Computed values

Within HSE06, corrected for spin-orbit coupling, rhombohedral bismuth(III) iodide is found to have a formation enthalpy of -0.44 eV per atom. As measured, BiI3 (R-3) has a formation enthalpy of -151 kJ/mol (298 K). Within vdW-DF-cx, Ca2Fe2O5 [Pnma] is found to have a volume per atom of 12.2 Å³ per atom. As measured, it has a volume of 12.46 Å³/atom (diffraction). Within r2SCANh, α-iron sesquioxide [R-3c, rhombohedral] is found to have a volume per atom of 10.0 Å³ per atom. In the lab, it shows a volume of 10.09 Å³/atom (diffraction). Within AM05, ZnTe [F-43m] (remark: without LO-TO splitting) is found to have a highest optical phonon frequency at Γ of 177 cm⁻¹. As measured, ZnTe (F-43m) has a highest zone-centre phonon of 176.8 cm⁻¹ (inelastic neutron scattering at room temperature). NiPS3 [C2/m] was studied in PBEsol, where its lattice parameter a equals 5.730 angstrom, its lattice parameter b equals 9.926 angstrom, its length of lattice vector c equals 6.657 angstrom and its β equals 106.30 deg. Experiment gives NiPS3 (C2/m) a = 5.812 Å (on the paper's own axes). NbS₂Cl₂ [C2/m, monoclinic] was studied in vdW-DF-cx, where its volume per atom equals 21.5 Å³ per atom. In the lab, it shows a volume of 21.75 Å³/atom (diffraction). Within vdW-DF3-opt2, cubic lutetium(III) oxide is found to have a formation enthalpy of -3.75 eV per atom. In experiments on Lu2O3 (Ia-3), the formation enthalpy is -1879 kJ/mol, or -3.894 eV/atom (C-type (bcc), 298.15 K). Within HSE06+D3, rock-salt LaS [Fm-3m] (remark: the same as without the splitting, since it is a metal in HSE06+D3) is found to have a top Γ-point phonon frequency ν_max with the long-range dipole-dipole (LO-TO) correction of 286 cm⁻¹.